Computed values

Experimentally, InGaS3 (P61) has a band gap of 2.73 eV (imaging spectroscopic ellipsometry). With HSE06+D3(BJ), we obtain for InGaS3 [Cmc21] a computed direct gap Eg,dir of 2.958 eV. Calculations on the (11-20) surface of CsTlO2 [R-3m] (7.1 Å film) with HSE06 yield a computed direct gap Eg,dir of 3.078 eV.